compound & symmetry & system & expt. & theory & V/N [Å^3/atom] \\
\hline
ScGa & Pnma & - & ScGa (Cmcm): volume 19.98 Å³/atom (diffraction) & r2SCAN-L & 19.7 \\
Cu2ZrSe2Te & Imm2 & - & - & DFT-PBEsol & 23.5 \\
Ti2N2O & Cmc21 & - & - & PBEsol+U & 16.7 \\
ZrPt3 & I4/mmm & - & ZrPt3 (Pm-3m): volume 15.88 Å³/atom (diffraction) & DFT-r2SCAN & 16.4 \\
SrIrNi & Imma, no. 74 & -0.8% uniaxial strain along [100] & - & PET-OMat-S (machine-learned potential) & 18.2 \\
Sr$_{2}$PdCoSi$_{2}$ & P$\bar{4}$m2, no. 115 & - & - & MS-PBEl & 25.0 \\
Nb7Cu & I4/mmm & - & - & GFN1-xTB (tight binding) & 18.4 \\
CaLaGdCu$_{6}$ & P6/mmm, no. 191 & - & - & PBEsol+U & 18.8 \\